Simulation summary

compound, space group, theory, result, experiment
PdSb2O6, P-31m, HSE, calculated minimum direct energy gap 3.18 eV, -
Tl3Bi(AsO4)2, P-3m1, HSE, calculated minimum direct energy gap 4.07 eV; calculated band gap in the presence of spin-orbit coupling 3.23 eV; calculated lowest direct bandgap including spin-orbit interaction 3.70 eV, -
CaCoSi4O10, Ccce, HSE, calculated minimum direct energy gap 4.72 eV, -
K₂GeSe₃, "P-1, triclinic", HSE, calculated minimum direct energy gap 2.77 eV; calculated band gap in the presence of spin-orbit coupling 2.66 eV, -
Rb₆Ge₂O₇, "P2₁/c, monoclinic", HSE, calculated minimum direct energy gap 4.60 eV; calculated band gap in the presence of spin-orbit coupling 4.60 eV, -
AgCsTe₂, "C2/m, monoclinic", HSE, calculated minimum direct energy gap 1.00 eV; calculated band gap in the presence of spin-orbit coupling 0.69 eV; calculated lowest direct bandgap including spin-orbit interaction 0.85 eV, -
Cs4Pa3Si4O17, C2/m, HSE, calculated minimum direct energy gap 0.21 eV, -
TcKBr₆Cl, "P1, triclinic", HSE, calculated minimum direct energy gap 2.30 eV, -
RbMnTiSe3, P21/m, HSE, calculated minimum direct energy gap 1.64 eV, -
PtLi₂H₄, "I4/mmm, tetragonal", r²SCAN, calculated minimum direct energy gap 2.70 eV; calculated band gap in the presence of spin-orbit coupling 2.11 eV, -
BaSc2S4, Cmcm, HSE, calculated minimum direct energy gap 2.14 eV; calculated band gap in the presence of spin-orbit coupling 1.77 eV, -
Sr2GeSe4, P21, r²SCAN+rVV10, calculated minimum direct energy gap 2.07 eV, Sr2GeSe4 (Ama2): band gap = 2.0 eV (optical)
C₁₁H₉FN₂O₅, "P-1, triclinic", r²SCAN+rVV10, calculated minimum direct energy gap 3.34 eV, -
C36H26S4, P-1, HSE, calculated minimum direct energy gap 1.33 eV; calculated band gap in the presence of spin-orbit coupling 1.33 eV, -
Ag₉Ge₂O₁₁N, "P1, triclinic", r²SCAN, calculated minimum direct energy gap 0.47 eV, -
Bi₃SBr₇, "P3m1, trigonal", HSE, calculated minimum direct energy gap 3.13 eV; calculated band gap in the presence of spin-orbit coupling 2.17 eV; calculated lowest direct bandgap including spin-orbit interaction 2.30 eV, -